According to LDA, alpha-lithium nitride (-1.2% equibiaxial strain in (0001)) has a theoretical smallest direct gap of 1.429 eV.
According to B1WC, Sb2O3 (antimony trioxide) (P63mc) (12 GPa) has a theoretical smallest direct gap of 1.576 eV and a median of the optical transition energies of 5.959 eV. In experiments on Sb2O3 (Pccn) at ambient pressure, the band gap is 3.32 eV (powder, UV-Vis diffuse reflectance).
According to HSE06, AuAgK2Rb2P2 (Pm) (+0.75% equibiaxial strain in (010)) has a theoretical smallest direct gap of 1.729 eV, a strain energy per atom of 0.416 meV/atom and a mean in-plane stress σ_∥ (positive = tensile) of 0.315 GPa.
At the HSE06 level, Ti3ZnLi2O8 (P213) (+1.6% biaxial (001) strain at constant perpendicular cell length) shows a theoretical smallest direct gap of 4.949 eV.
At the evGW0@PBEsol level, SnBrI (Pnma) (+1.5% biaxial (001) strain at constant perpendicular cell length) shows a theoretical smallest direct gap of 3.453 eV.
At the DD-r2SCANH level, Cs2AuSb (Cmcm) shows a theoretical smallest direct gap of 2.054 eV.
At the HSE06+D3(BJ) level, RnF3 (P21/c) (on the lattice of XeF3) shows a theoretical smallest direct gap of 4.263 eV.
According to HSE06@PBE, Mo2MgCaN6 (P1) (-2% equibiaxial strain in (010)) has a theoretical smallest direct gap of 1.063 eV.
According to LDA, ordered CdGe0.5Si0.5N2 (I-42m) has a theoretical smallest direct gap of 0.701 eV.
According to M06-SX, C6H10INO2 (P-1) has a theoretical smallest direct gap of 5.498 eV.
At the GW (G0W0 from r2SCAN) level, Ba2Bi2O7 (C2/m) (-3.6% biaxial strain in the (010) plane, other dimensions held) shows a theoretical smallest direct gap of 3.342 eV.
According to HSE06, Zn4Cd3S5Se2 (R3m) has a theoretical smallest direct gap of 1.682 eV.
According to B3PW91, K2TeBrCl5 (I4mm) has a theoretical smallest direct gap of 3.760 eV.
According to rev-vdW-DF2, AlCoCl6 (C2/m) has a theoretical smallest direct gap of 1.275 eV.
According to LDA, ZrS3 (zirconium trisulfide) (P21/m) (+4.5% shear deformation between [001] and [010]) has a theoretical smallest direct gap of 0.980 eV. Experiment gives unstrained ZrS3 (ZrSe3 type, P21/m) a smallest direct gap of 2.57 eV (single crystal, E perpendicular to b, optical absorption).
According to HSEsol, OsKRbO2F4 (Cm) (4 GPa) has a theoretical smallest direct gap of 3.123 eV.
According to HSE06, Sr4PBiS (I4mm) has a theoretical smallest direct gap of 1.053 eV.
At the rev-vdW-DF2 level, orthorhombic mercuric oxide (uniaxial strain ε = -0.8% along [010]) shows a theoretical smallest direct gap of 1.377 eV.
According to PBEsol, Ag2PbBaTe2F2 (P4mm) has a theoretical smallest direct gap of 1.267 eV.
According to PBEsol, AuRbCs4O2Se (P4/mmm) has a theoretical smallest direct gap of 1.266 eV.
At the HSE06 level, Au2ZnSiSe2Te2 (C2) shows a theoretical smallest direct gap of 1.514 eV and a m_h* (harmonic average over directions) of 0.967 m0.
At the PBEsol level, Sr4N2FCl (R-3m) shows a theoretical smallest direct gap of 1.802 eV.
According to CAM-B3LYP, SnCuSc3Se7 (P63) has a theoretical smallest direct gap of 4.581 eV.
According to LDA, ordered Sc0.5Ga0.5N (Cm) has a theoretical smallest direct gap of 0.753 eV.